First-principles data

According to PBEsol, Hf3ZrO8 (P-4m2) (+0.75% biaxial strain in the (100) plane) has a c-axis length of 10.36 Å, a ρ of 9.524 g cm⁻³, an avg. NN distance rNN of 2.059 Å, a minimum distance from Zr to its nearest neighbors of 2.063 Å, a maximum first-shell bond length around zirconium of 2.075 Å and a strain along the (100) plane normal of -0.583 %.
According to r2SCAN, V2TlO4 (Pnma) has a net magnetic moment μ of 0.43 μB per atom.
According to PBEsol, beta-tridymite silica has an atomic volume of 17.4 Å³ per atom. In the lab, SiO2 (P63/mmc) shows a volume of 15.23 Å³/atom (diffraction).
According to LDA, ScAl2As3 (P-6m2) (on the lattice of ScAl2P3) has a DOS within ~0.2 eV of EF of 0.235 states/eV per atom.
According to mBJ, Hf3SiO8 (P2/m) (at 3 GPa) has an effective mass of electrons of 0.71 m₀.
According to r2SCAN, Ni4AuCuSn2 (R-3m) (-3.6% biaxial strain in the (10-10) plane, other dimensions held) has a DOS within ~0.2 eV of EF of 0.458 states/eV per atom.
At the MACE-MPA-0 (machine-learned potential) level, Pb7S2Se5 (#166) shows a softest optical mode frequency at q = 0 (negative if unstable) of 20.27 cm^-1.
According to WC, bcc lanthanum has a DOS within ~0.2 eV of EF of 2.769 states/eV per atom and a mean magnitude of the group velocity on the Fermi surface of 3.181 10⁵ m/s.